DFT-r2SCAN gives K2Ti2F4Br3Cl (I4mm) a calculated density of 3.233 g/cm3, a mean NN distance of 2.379 Å, a cell parameter a of 5.564 Å, a lattice constant c of 17.42 Å, an average nearest-neighbor distance for chlorine atoms of 2.442 Å and an average nearest-neighbor distance for bromine atoms of 2.591 Å.
DFT-r2SCAN gives Al$_{2}$STe$_{2}$ (Imm2) a calculated density of 3.826 g/cm3, a cell parameter a of 4.147 Å and a lattice constant c of 5.921 Å.
DFT-r2SCAN gives Ga$_{4}$Ca$_{2}$Se$_{3}$S$_{5}$ (Pm) a calculated density of 3.829 g/cm3, a mean NN distance of 2.412 Å, a cell parameter a of 5.947 Å, a lattice parameter b of 10.39 Å, a lattice constant c of 6.055 Å and an angle β between the conventional lattice vectors a and c of 118.8 °.
DFT-r2SCAN predicts that BiPb$_{2}$Ba$_{4}$AsSb$_{2}$ (Pm) has a calculated density of 5.975 g/cm3, a mean NN distance of 3.107 Å, a cell parameter a of 9.240 Å, a lattice parameter b of 4.688 Å, a lattice constant c of 10.07 Å and an angle β between the conventional lattice vectors a and c of 108.2 °.
DFT-HSE06 gives Al$_{2}$Li$_{2}$SSe$_{3}$ (C2) a calculated density of 3.137 g/cm3, a mean NN distance of 2.361 Å, a cell parameter a of 12.02 Å, a lattice parameter b of 5.822 Å, a lattice constant c of 5.764 Å and an angle β between the conventional lattice vectors a and c of 117.9 °.
DFT-r2SCAN gives RuCo5 (Cmmm) a calculated density of 9.501 g/cm3, a mean NN distance of 2.486 Å, a cell parameter a of 3.605 Å, a lattice parameter b of 10.72 Å, a lattice constant c of 3.578 Å and a mean distance between the cobalt site and the 12 closest atoms of 2.531 Å.
DFT-HSE06 gives MgSiSb2 (I-42d) a calculated density of 4.086 g/cm3, a mean NN distance of 2.642 Å, a cell parameter a of 6.379 Å, a lattice constant c of 11.82 Å and a mean separation ⟨d⟩ between silicon and its 4 closest neighbors of 2.583 Å.
DFT-r2SCAN gives CuRu$_{2}$W (Ama2) a calculated density of 13.73 g/cm3, a mean NN distance of 2.588 Å, a cell parameter a of 4.359 Å, a lattice parameter b of 9.467 Å, a lattice constant c of 5.270 Å and a mean distance between the copper site and the 12 closest atoms of 2.670 Å.
DFT-r2SCAN gives GeO2 (Pnma) a calculated density of 5.749 g/cm3, a mean NN distance of 1.875 Å, a cell parameter a of 9.185 Å, a lattice parameter b of 2.866 Å, a lattice constant c of 4.592 Å and a mean distance between the germanium site and the 7 closest atoms of 2.036 Å. In experiments on GeO2 (amorphous, vitreous), the density is 3.637 g/cm³ (298 K).
DFT-PBEsol predicts that LiCsTe (P-6m2) has a calculated density of 4.099 g/cm3, a mean NN distance of 3.131 Å, a cell parameter a of 4.762 Å, a lattice constant c of 5.517 Å and a mean distance between the tellurium site and the 3 closest atoms of 2.749 Å.
DFT-PBEsol predicts that Zn$_{2}$CaAs$_{2}$ (P-3m1) has a calculated density of 5.228 g/cm3, a mean NN distance of 2.598 Å, a cell parameter a of 4.125 Å, a lattice constant c of 6.912 Å and a mean distance between the zinc site and the 7 closest atoms of 2.724 Å. In the lab, it shows a density of 5.06 g/cm³ (CaAl2Si2 type, X-ray density, X-ray diffraction) and a = 4.162, c = 7.01 Å (diffraction).
DFT-PBEsol gives Ti$_{2}$Ba$_{3}$O$_{6}$ (I4/mmm) a calculated density of 5.961 g/cm3, a mean NN distance of 2.172 Å, a cell parameter a of 3.967 Å, a lattice constant c of 21.37 Å and a mean radius of the first coordination shell around the oxygen site of 1.975 Å.